Simulation summary

formula	symmetry	case	functional	remark	result	experiment
orthorhombic Pd3S	Cmcm	uniaxial [100] strain of +3%	r2SCAN meta-GGA	-	longest S bond length in the first coordination shell 2.459 Å; mean transverse strain ε_trans -1.505 %	-
rock-salt NaF	Fm-3m	+1.6% biaxial strain in the (001) plane	HSE06@PBE	-	calculated lowest direct band-gap energy E_dir 8.349 eV	unstrained NaF (Fm-3m): band gap = 11.5 eV (approximate value)
cubic Rb3VTe4	I-43m	lattice parameters set to K3VTe4 values	r2SCAN meta-GGA	-	calculated lowest direct band-gap energy E_dir 0.851 eV	-
beta-V2O5	P21/m	-	rev-vdW-DF2	-	volume per atom 11.5 A^3/atom	V2O5 (Pmmn): volume = 12.65 Å³/atom (diffraction)
hexagonal PtPd5	P-62m	lattice parameters set to PtAg5 values	DFT (PBEsol)	-	mean nearest-neighbor separation 2.819 Å; average of the 12 shortest interatomic distances from the Pd site 2.848 Å	-
pyrite-type SiN2	-	uniaxial [001] strain of +2.4%, laterally clamped	mBEEF	-	energy difference ΔE with respect to the unstrained lattice 8.638 meV/atom; tension-positive uniaxial stress 16.42 GPa	-
hexagonal BaHTeI	P6_3mc	-	SevenNet-0 (machine-learned potential)	-	volume per atom 39.2 A^3/atom	-
C12H8N2Te4	P-1	at 1 GPa	r2SCAN+D3(BJ)	-	electronic density of states near the Fermi level (within about 0.4 eV) 0.082 states/eV per atom	-
La2Ni2In	P4/mbm	-	r2SCAN meta-GGA	-	calculated energy band gap 0.00 eV	band gap = 0 eV (tetragonal Mo2FeB2 type, metallic, no gap)
tetragonal Cs2InF5	P4/mmm	-	SevenNet-0 (machine-learned potential)	-	volume per atom 25.1 A^3/atom	-
PdPt2PTe	P21/m	-	HSE06 hybrid DFT	-	electronic density of states near the Fermi level (within about 0.2 eV) 0.300 states/eV per atom	-
InNbO4	P2/c	-	DFT-LDA	-	effective mass of electrons 1.09 mₑ	-
tetragonal Mn2AlGa	P4/mmm	-	HSE06 hybrid DFT	doubtful	bulk modulus B_0 67 GPa	-
hexagonal Sr2PtCu	P6_3/mmc	+3% equibiaxial strain in (0001), other strain components zero	CHGNet 0.3.0 (machine-learned potential)	-	energy difference ΔE with respect to the unstrained lattice 14.08 meV/atom; average in-plane normal stress (+ tensile, − compressive) 2.325 GPa	-
ScRhInAl4	P4/mmm	-	PBEsol+DMFT	-	maximum dynamically screened moment of a d shell in the paramagnetic state 0.033 μB; maximum short-time (τ = 0) d-shell moment 1.090 μB; quasiparticle mass enhancement 1.010	-
cubic CsGa6	Pm-3m	-	DFT (PBEsol)	-	lowest optical phonon frequency at Γ (imaginary shown as negative) 28.71 cm^-1	-
monoclinic Ca3Al2In4	C2/m	-	DFT (PBEsol)	-	E_form -0.38 eV/atom	-
rhombohedral WCu4	R-3m	-	HSE06 hybrid DFT	-	E_form 0.25 eV/atom	-
IrCo2AgAl4	R-3m	-	MS-B86bl	doubtful: it includes the strain energy of another functional's geometry	E_form -0.51 eV/atom	-
rhombohedral LaSn2BiO6	R-3	uniaxial [11-20] strain of +1.5%	DFT (PBEsol)	-	volume per atom 16.4 A^3/atom	-
orthorhombic ZrPtAu7	Imm2	-	DFT (PBEsol)	-	electronic density of states near the Fermi level (within about 0.2 eV) 0.554 states/eV per atom; G_H 22.31 GPa; Young's modulus (Voigt–Reuss–Hill average) 64.18 GPa; VRH Poisson's ratio 0.439; aggregate compressional wave velocity V_P 3.376 km s⁻¹; polycrystalline shear wave velocity 1.117 km s⁻¹	-
monoclinic MgZnMo2O8	P2	-	CHGNet 0.3.0 (machine-learned potential)	-	volume per atom 11.4 A^3/atom	-
monoclinic C14H8Se2	P2_1/c	-	r2SCAN+D3(BJ)	doubtful: two programs disagree under rVV10	cell length c 8.152 Å	a = 12.037, b = 6.025, c = 8.42 Å (on the paper's own axes)
tetragonal TaAgZn6	P4/mmm	-	PET-MAD-S 1.6 (machine-learned potential)	-	G_H 33.77 GPa; Young's modulus (Voigt–Reuss–Hill average) 91.49 GPa; C11 146.2 GPa; C12 68.14 GPa; C13 98.48 GPa; C33 120.6 GPa	-